β-FeMoO4(110) surface
functional: r2SCAN+U
adsorption energy of atomic hydrogen on a surface anion: 0.00 eV

monoclinic S2Sc2Se (C2/m, No. 12)
functional: DFT-r2SCAN
bulk modulus: 59 GPa

tetragonal Ag2GeHgSe4 (I-4, No. 82)
functional: DFT-HSE06
computed min. direct gap: 0.81 eV
bandgap calculated with spin–orbit coupling (SOC): 0.71 eV

monoclinic BF3N4S4 (P21/c, No. 14)
functional: r2SCAN+rVV10
V/N: 15 Å³ per atom
experiment: volume 16.53 Å³/atom (diffraction)